Calculated properties

Compound  Symmetry  System  Functional  Mean atomic volume [A^3/atom]  lab value
Hg₄SSe₂Te  P4̄m2, #115  -  PET-OMat-S (machine-learned potential)  31.3  -
N₂TiZn  I4̄2d, #122  -  GGA-PBEsol  11.8  -
CN₂Nb₂Ti  I4/mmm, #139  -  r2SCAN meta-GGA  10.6  -
S₃TeZr₂  P3m1, #156  -  BEEF-vdW  27.0  -
Ga₆InP₇  Imm2, #44  (001)-plane biaxial strain: +0.8%  r2SCAN meta-GGA  21.2  -
CuCdGaS3  Cm  -  HSE06 hybrid DFT  21.0  -
OZn  P3m1, #156  -  GGA-PBEsol  11.8  OZn (P63mc): volume 11.80 Å³/atom (diffraction)
CCaN₂  R3̄m, #166  -  PET-OMAD-S (machine-learned potential)  14.3  volume 14.54 Å³/atom (diffraction)